According to DD-r2SCANH, ordered SrMg0.5Zn0.5PF (space group No. 115) (1:1 superlattice) has an onset of the high-absorption region (α ≥ 10/μm) of 4.071 eV, a reflectance at 589 nm of 18.62 %, an optical constant n at 589 nm of 2.518, an extinction coefficient at 589 nm of 0.000, an optical constant n at 193 nm of 1.802 and an extinction coefficient at 193 nm of 2.553.
According to hybrid DFT (HSE06), Zn2Cd2SeTe3 (space group R3m) (2 + 2 superlattice) has an onset of the high-absorption region (α ≥ 10/μm) of 2.960 eV, a reflectance at 589 nm of 25.44 %, an optical constant n at 589 nm of 3.020, an extinction coefficient at 589 nm of 0.204, an optical constant n at 193 nm of 1.757 and an extinction coefficient at 193 nm of 2.241.
According to hybrid DFT (HSE06), Ga1 O4 V1 (space group No. 82) has an onset of the high-absorption region (α ≥ 10/μm) of 5.414 eV, a reflectance at 589 nm of 6.061 %, an optical constant n at 589 nm of 1.653, an extinction coefficient at 589 nm of 0.000, an optical constant n at 193 nm of 1.730 and an extinction coefficient at 193 nm of 0.196.
According to DFT (r2SCAN), Ca1 Mg2 Sb2 (space group No. 139) has an onset of the high-absorption region (α ≥ 10/μm) of 1.778 eV, a reflectance at 589 nm of 43.85 %, an optical constant n at 589 nm of 4.477, an extinction coefficient at 589 nm of 1.376, an optical constant n at 193 nm of 0.804 and an extinction coefficient at 193 nm of 2.165.
At the WC level, Cd2 Cs2 La1 S6 Sc1 (space group No. 12) (1:1 superlattice) shows an onset of the high-absorption region (α ≥ 10/μm) of 2.707 eV, a reflectance at 589 nm of 21.38 %, an optical constant n at 589 nm of 2.720, an extinction coefficient at 589 nm of 0.001, an optical constant n at 193 nm of 1.905 and an extinction coefficient at 193 nm of 1.577.
According to GAM, ScInN2 (space group P-421m) (2 + 2 superlattice) has an onset of the high-absorption region (α ≥ 10/μm) of 2.671 eV, a reflectance at 589 nm of 23.91 %, an optical constant n at 589 nm of 2.904, an extinction coefficient at 589 nm of 0.163, an optical constant n at 193 nm of 1.683 and an extinction coefficient at 193 nm of 2.025.
According to TPSS, SiGe (space group P21) (2 + 2 superlattice) has an onset of the high-absorption region (α ≥ 10/μm) of 1.256 eV, a reflectance at 589 nm of 62.06 %, an optical constant n at 589 nm of 6.482, an extinction coefficient at 589 nm of 3.515, an optical constant n at 193 nm of 0.737 and an extinction coefficient at 193 nm of 2.674.
According to hybrid DFT (HSE06), As2 Mg2 Zn1 (space group No. 156) has an onset of the high-absorption region (α ≥ 10/μm) of 2.515 eV, a reflectance at 589 nm of 33.53 %, an optical constant n at 589 nm of 3.745, an extinction coefficient at 589 nm of 0.141, an optical constant n at 193 nm of 1.386 and an extinction coefficient at 193 nm of 2.723.
At the BEEF-vdW level, ordered Zn0.5Cd0.5CN2 (space group No. 166) (2:2 superlattice) shows an onset of the high-absorption region (α ≥ 10/μm) of 3.753 eV, a reflectance at 589 nm of 15.80 %, an optical constant n at 589 nm of 2.320, an extinction coefficient at 589 nm of 0.000, an optical constant n at 193 nm of 2.052 and an extinction coefficient at 193 nm of 1.051.
At the mTASK level, Al2 Br1 Cl1 S1 Se1 (space group No. 6) (2:2 superlattice) shows an onset of the high-absorption region (α ≥ 10/μm) of 6.724 eV, a reflectance at 589 nm of 8.488 %, an optical constant n at 589 nm of 1.822, an extinction coefficient at 589 nm of 0.000, an optical constant n at 193 nm of 2.383 and an extinction coefficient at 193 nm of 0.084.
At the HLE17 level, La2 S3 (space group No. 11) shows an onset of the high-absorption region (α ≥ 10/μm) of 1.772 eV, a reflectance at 589 nm of 29.32 %, an optical constant n at 589 nm of 3.074, an extinction coefficient at 589 nm of 0.895, an optical constant n at 193 nm of 2.500 and an extinction coefficient at 193 nm of 1.638. As measured, La2 S3 (γ, Th3P4-defect structure, I-43d) has a refractive index of 2.8 (at 550 nm).
At the hybrid DFT (HSE06) level, Pb3SnS2Te2 (space group Cm) shows an onset of the high-absorption region (α ≥ 10/μm) of 1.486 eV, a reflectance at 589 nm of 50.60 %, an optical constant n at 589 nm of 5.502, an extinction coefficient at 589 nm of 1.508, an optical constant n at 193 nm of 1.014 and an extinction coefficient at 193 nm of 1.768.
According to r2SCANh, ordered InSe0.5S0.5 (space group No. 31) (2:2 superlattice) has an onset of the high-absorption region (α ≥ 10/μm) of 2.561 eV, a reflectance at 589 nm of 29.14 %, an optical constant n at 589 nm of 3.346, an extinction coefficient at 589 nm of 0.012, an optical constant n at 193 nm of 1.750 and an extinction coefficient at 193 nm of 2.049.
According to rev-vdW-DF2, TlAgSe (space group P4/nmm) has an onset of the high-absorption region (α ≥ 10/μm) of 0.877 eV, a reflectance at 589 nm of 42.43 %, an optical constant n at 589 nm of 4.074, an extinction coefficient at 589 nm of 1.601, an optical constant n at 193 nm of 1.216 and an extinction coefficient at 193 nm of 2.114.
According to N12-SX, Rb6 Se5 Te1 (space group No. 157) has an onset of the high-absorption region (α ≥ 10/μm) of 4.063 eV, a reflectance at 589 nm of 10.57 %, an optical constant n at 589 nm of 1.963, an extinction coefficient at 589 nm of 0.002, an optical constant n at 193 nm of 2.326 and an extinction coefficient at 193 nm of 0.896.
According to DD-PBE0, cubic BP has an onset of the high-absorption region (α ≥ 10/μm) of 4.189 eV, a reflectance at 589 nm of 25.12 %, an optical constant n at 589 nm of 3.010, an extinction coefficient at 589 nm of 0.000, an optical constant n at 193 nm of 5.541 and an extinction coefficient at 193 nm of 2.014. Experimentally, it has a refractive index of 2.98 (single crystal, Brewster angle at 778 nm).
At the SG4 level, BaMg2Sb2 (space group I4/mmm) shows an onset of the high-absorption region (α ≥ 10/μm) of 1.388 eV, a reflectance at 589 nm of 44.87 %, an optical constant n at 589 nm of 4.394, an extinction coefficient at 589 nm of 1.669, an optical constant n at 193 nm of 0.627 and an extinction coefficient at 193 nm of 1.959.
At the DFT-PBEsol level, Pb3 S1 Se1 Sn1 Te2 (space group No. 8) (1:1 superlattice) shows an onset of the high-absorption region (α ≥ 10/μm) of 0.959 eV, a reflectance at 589 nm of 66.12 %, an optical constant n at 589 nm of 5.675, an extinction coefficient at 589 nm of 4.739, an optical constant n at 193 nm of 1.203 and an extinction coefficient at 193 nm of 1.678.
At the MS0 level, InVO4 (space group I41/a) shows an onset of the high-absorption region (α ≥ 10/μm) of 3.258 eV, a reflectance at 589 nm of 19.82 %, an optical constant n at 589 nm of 2.605, an extinction coefficient at 589 nm of 0.000, an optical constant n at 193 nm of 2.458 and an extinction coefficient at 193 nm of 1.750.
At the PBE0-1/3 level, RbKCu2C4 (space group P-4m2) (1 + 1 superlattice) shows an onset of the high-absorption region (α ≥ 10/μm) of 4.845 eV, a reflectance at 589 nm of 8.012 %, an optical constant n at 589 nm of 1.790, an extinction coefficient at 589 nm of 0.000, an optical constant n at 193 nm of 1.388 and an extinction coefficient at 193 nm of 1.143.
At the DFT (r2SCAN) level, ordered CdSe0.25Te0.75 (space group No. 160) shows an onset of the high-absorption region (α ≥ 10/μm) of 2.484 eV, a reflectance at 589 nm of 25.48 %, an optical constant n at 589 nm of 3.020, an extinction coefficient at 589 nm of 0.222, an optical constant n at 193 nm of 1.856 and an extinction coefficient at 193 nm of 2.087.
According to r2SCAN+D3(BJ), orthorhombic HgO has an onset of the high-absorption region (α ≥ 10/μm) of 2.829 eV, a reflectance at 589 nm of 21.77 %, an optical constant n at 589 nm of 2.727, an extinction coefficient at 589 nm of 0.229, an optical constant n at 193 nm of 1.805 and an extinction coefficient at 193 nm of 1.060. Experiment gives HgO (Pnma) a refractive index of 2.5 (montroydite, orthorhombic, at 589 nm, single value).
According to hybrid DFT (HSE06), As1 B2 P1 (space group No. 115) (2:2 superlattice) has an onset of the high-absorption region (α ≥ 10/μm) of 4.261 eV, a reflectance at 589 nm of 24.30 %, an optical constant n at 589 nm of 2.944, an extinction coefficient at 589 nm of 0.002, an optical constant n at 193 nm of 4.905 and an extinction coefficient at 193 nm of 1.870.
At the vdW-DF2 level, ordered Na0.5Li0.5ScS2 (space group No. 156) (1:1 superlattice) shows an onset of the high-absorption region (α ≥ 10/μm) of 2.397 eV, a reflectance at 589 nm of 27.89 %, an optical constant n at 589 nm of 3.238, an extinction coefficient at 589 nm of 0.010, an optical constant n at 193 nm of 1.297 and an extinction coefficient at 193 nm of 1.099.